First-principles data

## CuAl in P6/mmm, on the lattice of NiAl
EAM (force field) results
lowest Γ-point phonon frequency excluding acoustic modes (imaginary reported as negative): -158.7 cm-1

## rock-salt titanium(IV) carbide in Fm-3m, +1% uniaxial strain parallel to [110]
r2SCAN results
ρ_calc: 4.879 g/cm3
mean nearest-neighbor separation: 2.160 Å
shortest Ti–neighbor distance in the first coordination shell: 2.160 Å
maximum distance from Ti to its first-shell neighbors: 2.172 Å
avg. transverse strain εT: -0.214 %
experiment: unstrained TiC (face-centred cubic, Fm-3m): density = 4.93 g/cm³ (298 K)

## Na2PbCdCl6 in R3
SevenNet-l3i5 (machine-learned potential) results
E_f: -1.4 eV per atom

## GaB3As3Sb in Cm
r2SCAN results
remark: without LO-TO splitting
highest Γ-point phonon frequency: 645 cm-1

## FeZr2 in I4/mcm
optB86b-vdW+SOC results
D(E) averaged from about 0.4 eV below to about 0.4 eV above EF: 1.097 states/eV per atom

## Ga2Al3P3As2 in Imm2, 2 GPa
r2SCAN results
V/N: 21 Å³/atom

## Cu2ZnPbS2Se2 in Fmm2, lattice parameters set to Cu2ZnGeS2Se2 values
r2SCAN results
remark: without LO-TO splitting
highest Γ-point phonon frequency: 347 cm-1

## ZnSnBi2 in I-42d, +0.75% uniaxial strain along [001]
r2SCAN results
a: 6.487 Å
unit-cell parameter c: 13.22 Å
ρ_calc: 7.187 g/cm3
mean nearest-neighbor separation: 2.779 Å
shortest Zn–neighbor distance in the first coordination shell: 2.728 Å
maximum distance from Zn to its first-shell neighbors: 2.728 Å

## silicon monophosphide in P-3m1, +1% (0001) biaxial strain
HSE06+D3(BJ) results
computed band gap: 1.0 eV
experiment: unstrained SiP (Cmc21): band gap = 1.71 eV

## Na2TiTeO6 in R3
PBEsol+DMFT results
computed band gap: 4.3 eV

## Ti2Bi5S12 in C2/m
MACE-MPA-0 (machine-learned potential) results
isotropic shear modulus μ (Hill approximation): 12.41 GPa
Young's modulus (Voigt–Reuss–Hill average): 34.21 GPa
Poisson's ratio from the Hill-averaged bulk and shear moduli: 0.378
vL (polycrystal): 3.417 km s⁻¹
transverse elastic wave velocity in the polycrystal: 1.512 km s⁻¹
θD from elastic constants: 174.8 K

## InGaTe2 in P4/mmm
MACE-MPA-0 (machine-learned potential) results
V/N: 28 Å³/atom

## InGaP2 in Cmmm
GFN1-xTB (tight binding) results
ΔE_mix vs. P42/mnm GaP and P42/mnm InP: -127.9 meV/atom

## TaW3Mo4 in Pmmm, -0.75% (100) biaxial strain
r2SCAN results
maximum distance from W to its first-shell neighbors: 2.747 Å
strain along the (100) plane normal: 0.472 %

## ZnC4H4SeS3 in P1
r2SCAN results
mean Se NN distance: 1.840 Å

## Mg5S4Se in I4/mmm
HSE06 results
remark: doubtful
effective mass of electrons: 0.33 m₀

## Rb2Ag2HfS4 in C222
HSE06 results
computed lowest direct bandgap: 3.391 eV

## boron monoselenide in R-3m
r²SCAN+rVV10 results
a: 3.257 Å
unit-cell parameter c: 21.24 Å
ρ_calc: 4.584 g/cm3
mean nearest-neighbor separation: 1.888 Å
shortest distance between boron and a neighbouring atom: 1.682 Å

## Li2Na2HfTe4 in C222
LDA results
V/N: 49 Å³/atom

## Pb2TeBr2 in R-3m
optB88-vdW results
E_f: -0.9 eV per atom

## K2SeS in P63mc, +4.5% (0001) biaxial strain
LDA results
V/N: 30 Å³/atom

## BaPd2Au in R-3m
PET-OMAD-S (machine-learned potential) results
lowest Γ-point phonon frequency excluding acoustic modes (imaginary reported as negative): 37.73 cm-1

## ZnAlSbTe in R3m
r2SCAN results
directionally averaged hole effective mass (harmonic mean): 0.218 m₀

## Ga2Al3N5 in I4/mmm, 4 GPa
r2SCAN results
remark: without LO-TO splitting
highest Γ-point phonon frequency: 814 cm-1

## wurtzite ZnO in P63mc
rigid-ion Morse (force field) results
highest zone-center phonon frequency of the computed cell: 658.3 cm-1

## Sc3PtRh2Ga3 in P-62m
PET-OMAD-S (machine-learned potential) results
remark: without LO-TO splitting
highest Γ-point phonon frequency: 243 cm-1

## BaMg2Sb2 in I4/mmm
TPSSh results
computed lowest direct bandgap: 1.207 eV

## Rb2AuH5 in I4mm
PBEsol+D3 results
lowest Γ-point phonon frequency excluding acoustic modes (imaginary reported as negative): 68.39 cm-1

## TaW2B6 in R-3m
PBEsol results
V/N: 9 Å³/atom

## Al2TaAsO8 in Cmmm
r2SCAN results
computed band gap: 1.7 eV

## Pd7Ga in Fm-3m
MACE-MPA-0 (machine-learned potential) results
E_f: -0.2 eV per atom

## Al4Se3SH4 in P1
HSE06+D3(BJ) results
remark: doubtful
effective mass of electrons: 0.69 m₀